Simulation summary

1. Ti₂VBi [P4/mmm, tetragonal]: MS-B86bl average volume per atom 17.8 Å³ per atom
2. ordered CsK₀.₅Rb₀.₅AuP [Pm, monoclinic], 4 GPa: HSE06 average volume per atom 28.6 Å³ per atom
3. In4PAs3 [Pm]: PBEsol average volume per atom 27.5 Å³ per atom
4. MgZn₂SeTe₂ [P3m1, trigonal]: r2SCAN ΔHf -0.77 eV per atom
5. W₂IrPt [P4/mmm, tetragonal]: PET-OMAD-S (machine-learned potential) K0 326 GPa
6. Cu2HfS3 [P21/m]: PBEsol ΔHf -0.92 eV per atom
7. WNi₄ [I4/m, tetragonal]: LDA average volume per atom 11.0 Å³ per atom; vs experiment: volume 11.67 Å³/atom (diffraction)
8. GaAl₅As₆ [C222, orthorhombic], lattice fixed to that of GaAl₅P₆: HSE12 calculated band gap 2.13 eV
9. BaPtCd3 [I4mm], on the lattice of BaPtIn3: r²SCAN+D3(BJ) D(E) averaged from about 0.2 eV below to about 0.2 eV above EF 0.499 states/eV per atom
10. ordered Cd₀.₂₅Hg₀.₂₅Zn₀.₅Se [Cm, monoclinic], [100] axis strained uniaxially by -2%: r2SCAN (remark: without LO-TO splitting) highest Γ-point phonon frequency 208 1/cm
11. Pb₂Si₅C [Cmm2, orthorhombic]: LAK average volume per atom 22.3 Å³ per atom
12. BaCuAuF₆ [C2, monoclinic]: HSE06 average volume per atom 17.0 Å³ per atom
13. ordered LiGa₀.₅Al₀.₅Se₂ [I4̄2m, tetragonal]: LDA average volume per atom 22.0 Å³ per atom
14. B2 MgLa: BEEF-vdW D(E) averaged from about 0.2 eV below to about 0.2 eV above EF 1.138 states/eV per atom, ⟨vF⟩ 3.226 10⁵ m/s, Drude plasma energy ħω_p averaged over directions 3.412 eV, direction-averaged resistivity scaling figure of merit (ρ0λ) 15.76 10⁻¹⁶ Ω m²
15. Heusler MnFe₂Si, sheared by +3.6% between the [110] and [001] axes: PBEsol (remark: without LO-TO splitting) highest Γ-point phonon frequency 381 1/cm
16. Rb₂ScInIBr₅ [P1, triclinic]: r2SCAN average volume per atom 38.0 Å³ per atom
17. MgAl₂Se₄ [Fd3̄m, cubic]: optB86b-vdW calculated band gap 1.74 eV
18. Li₃PSe₄ [Pmn2₁, orthorhombic], 1.5 GPa: PBEsol static dielectric constant ε0 7.4
19. ordered Rb₀.₅K₀.₅CdP [P3̄m1, trigonal]: PBEsol elastic modulus C13 10.53 GPa, elastic modulus C33 35.00 GPa, elastic modulus C44 14.40 GPa, Poisson's ratio from the Hill-averaged bulk and shear moduli 0.234, longitudinal wave speed cL in a polycrystal 3.906 km/s, transverse wave speed cT in a polycrystalline solid 2.302 km/s
20. YScCTe [P6̄m2, hexagonal]: PBEsol elastic modulus C33 182.1 GPa, elastic modulus C44 72.25 GPa, Poisson's ratio from the Hill-averaged bulk and shear moduli 0.256, longitudinal wave speed cL in a polycrystal 5.534 km/s, transverse wave speed cT in a polycrystalline solid 3.168 km/s, Debye temperature (elastic) 388.8 K
21. rock-salt ZnO [Fm3̄m, cubic]: PET-OMAD-S (machine-learned potential) polycrystalline shear modulus in the Voigt-Reuss-Hill approximation 71.32 GPa, Young's modulus (Voigt–Reuss–Hill average) 188.0 GPa, elastic modulus C11 238.9 GPa, elastic modulus C12 138.3 GPa, elastic modulus C44 90.15 GPa, Poisson's ratio from the Hill-averaged bulk and shear moduli 0.318; vs experiment: ZnO (P63mc): shear modulus 45.6 GPa (ceramic, pore-free), Young's modulus 124 GPa (298 K); ZnO (hexagonal, P63mc): Poisson's ratio 0.358 (polycrystal, 293 K)
22. Sr₂Zn₃Ge [Pmm2, orthorhombic]: PBEsol lowest ω_opt(Γ) (< 0 if imaginary) 75.06 1/cm, electron-phonon interaction constant lambda 0.400, electronic mean free path ℓ at 300 K 6.039 nm
23. NaLiTe [P4/nmm, tetragonal]: PBEsol+D3(BJ) me* 0.43 m_0
24. Ta₃NbVN₅ [P3m1, trigonal]: PBEsol D(E) averaged from about 0.2 eV below to about 0.2 eV above EF 0.080 states/eV per atom, polycrystalline shear modulus in the Voigt-Reuss-Hill approximation 247.7 GPa, Young's modulus (Voigt–Reuss–Hill average) 601.6 GPa, elastic modulus C11 646.8 GPa, elastic modulus C12 208.6 GPa, elastic modulus C13 152.5 GPa
25. perovskite YGaO3 [Pnma]: HSE06+BSE RI at 589 nm (incl. excitons) 2.120
26. RbTaSCl₄ [C2, monoclinic], (010) in-plane biaxial strain of +2%: PBEsol d_max from Cl to its first coordination shell 2.370 Å, lattice strain Δd/d0 of the (010) planes -1.329 %
27. Hg₃Sb₂Br₂ [P1̄, triclinic]: rVV10 lattice parameter a 4.711 Å, unit-cell edge length b 6.527 Å, unit-cell parameter c 8.792 Å, crystal density 6.734 g cm⁻³, nearest-neighbor distance averaged over all atoms 2.683 Å, mean Br NN distance 2.622 Å
28. ordered Hf₀.₅Zr₀.₅TiAs [I4mm, tetragonal], 5 GPa: TPSS D(E) averaged from about 0.2 eV below to about 0.2 eV above EF 0.487 states/eV per atom
29. PbSnSeTe [R3m, rhombohedral]: PBEsol polycrystalline shear modulus in the Voigt-Reuss-Hill approximation 29.89 GPa, Young's modulus (Voigt–Reuss–Hill average) 74.72 GPa, elastic modulus C11 88.16 GPa, elastic modulus C12 23.46 GPa, elastic modulus C13 38.28 GPa, elastic modulus C33 71.42 GPa
30. 1T-NiTe₂: SG4 D(E) averaged from about 0.2 eV below to about 0.2 eV above EF 0.562 states/eV per atom, ⟨vF⟩ 5.809 10⁵ m/s
31. RuAgZnSn [F-43m]: MACE-MPA-0 (machine-learned potential) lowest ω_opt(Γ) (< 0 if imaginary) 102.3 1/cm
32. CsTlIn2I4 [P2/m]: HSE06 calculated minimum direct band gap 2.764 eV